When AuCuSn2 in Pmma (+3% shear strain between [100] and [001]) is calculated with PBEsol, the DOS within ~0.2 eV of EF is 0.352 states/eV per atom, the strain energy Es is 2.166 meV per atom and the shearing stress is 1.116 GPa.
When monoclinic ordered In0.75Al0.25P in Cm is calculated with r2SCAN+D3(BJ), the me* is 0.12 m_0.
We ran PBE0@PBE on monoclinic ordered WSe0.25S1.75 in Cm (ε_biax = -3.6% in the (100) plane) and found that its calculated direct band gap is 2.412 eV.
We ran PBEsol on rhombohedral MnSe in R-3m and found that its E_f is -0.30 eV per atom. Experiment gives MnSe (α, Fm-3m) a formation enthalpy of -177.9 kJ/mol (298.15 K, evaluated from high-temperature and solubility data).
When rhombohedral Pb4SSeTe2 in R3m (ε_biax = +1% in the (0001) plane) is calculated with GFN1-xTB (tight binding), the strain energy Es is 1.261 meV per atom and the direction-averaged in-plane stress σip (positive for tension) is 0.770 GPa.
We ran r²SCAN on tetragonal O4SbV in I-4m2 (remark: not the ground state) and found that its magnetization M is 0.33 μB/atom.
When AgAl3 in P4/mmm (-1% biaxial strain in the (001) plane) is calculated with PET-OMAD-S (machine-learned potential) (remark: without LO-TO splitting), the maximum zone-center phonon frequency (no LO-TO splitting) is 295 cm⁻¹.
When orthorhombic ClF3 in Cmc21 is calculated with LDA, the atomic volume is 12.8 Å³/atom. Experimentally, ClF3 (P21/c) has a volume of 16.09 Å³/atom (diffraction).